First-principles data

Calculations on a (100) slab of Co1 Ge2 Pd1 [Pmn21, #31] (slab thickness = 10.2 Å) with revPBE yield a work function φ of 4.38 eV. With PBEsol, we obtain for a (10-10) slab of Co3 Ir1 Ni2 [P-3m1, #164] (slab thickness = 8.8 Å) a work function φ of 4.89 eV. With WC, we obtain for a (110) slab of B2 PtAl [Pm-3m, #221] (slab thickness = 15.3 Å) a work function φ of 4.86 eV. Calculations on the (110) surface of Cu [Fm-3m] (7.6 Å film) with PBEsol yield a work function φ of 4.56 eV. Measurements on it find a work function of 4.5 eV (single crystal, (110) face, angle-resolved photoemission). With PBE, we obtain for a (11-20) slab of Cd1 P2 Sn1 [R3m, #160] (slab thickness = 6.3 Å) a work function φ of 5.10 eV. With PBEsol, we obtain for a (100) slab of Cu6 Pt1 [C2/m, #12] (slab thickness = 12.9 Å) a work function φ of 4.71 eV. Calculations on a sheet of NbW2S6 with r2SCAN yield a work function φ of 5.94 eV. Calculations on the (100) surface of ZrPtSi2 [Pmn21] (6.1 Å film) with PBEsol yield a work function φ of 4.32 eV. Calculations on a 2D sheet of 2H-TaS2 [P63/mmc, #194] (3L) with LDA yield a work function φ of 6.08 eV. When TaS2 (P63/mmc) is measured, the work function is 5.6 eV. With WC, we obtain for a (0001) slab of Cd1 Sc3 [P63/mmc, #194] (slab thickness = 7.8 Å) a work function φ of 3.78 eV. Calculations on a film, in (001) orientation, of Ag1 Au4 (~7 Å thick ({110} of the parent cubic lattice)) with PBE yield a work function φ of 4.96 eV. With PBE, we obtain for a (110) slab of Ru2 V1 Y1 [P4/mmm, #123] (slab thickness = 8.7 Å) a work function φ of 3.67 eV. Calculations on the (100) surface of NbWO4 [Cmmm] (10.5 Å film) with PBEsol yield a work function φ of 4.63 eV. With PBE, we obtain for a (100) slab of Co1 Hf1 Ni1 Si2 [I-4m2, #119] (slab thickness = 3.7 Å) a work function φ of 4.40 eV. Calculations on the (100) surface of Si4C [I-4m2] (7.0 Å film) with LDA (remark: doubtful: the cells may differ in a second way, such as a distortion that only some of them made, so their differences needn't come from the stated change) yield a work function φ of 4.96 eV. With revPBE, we obtain for the (010) surface of PtPdSi2 [Pmc21] (6.1 Å film) a work function φ of 4.63 eV. Calculations on a (100) slab of Ag1 Al1 Co1 [I4mm, #107] (slab thickness = 8.7 Å) with PBEsol yield a work function φ of 4.19 eV. With r2SCAN, we obtain for a (100) slab of Al2 Ni1 Pt1 [P21, #4] (slab thickness = 14.2 Å) a work function φ of 4.49 eV. With LDA, we obtain for a (010) slab of ordered NiGe0.5Si0.5 [Pmc21, #26] (slab thickness = 17.2 Å) a work function φ of 4.67 eV. Calculations on a (010) slab of Ge1 Si1 Ta1 Ti1 [Cm, #8] (slab thickness = 7.1 Å) with PBE yield a work function φ of 4.25 eV. Calculations on a (110) slab of CsCl-type RuSi (slab thickness = 12.4 Å) with LDA yield a work function φ of 5.25 eV. With LDA, we obtain for a (11-20) slab of Mo1 N2 Zr1 [P-6m2, #187] (slab thickness = 8.8 Å) a work function φ of 3.60 eV. With PW91, we obtain for a (11-20) slab of Ir1 Mo1 [P-6m2, #187] (slab thickness = 9.6 Å) a work function φ of 4.19 eV. Calculations on a (001) slab of ε-FeSi-type NiSi (slab thickness = 6.7 Å) with r2SCAN yield a work function φ of 4.65 eV. Experiment gives NiSi (Pnma) a work function of 4.7 eV.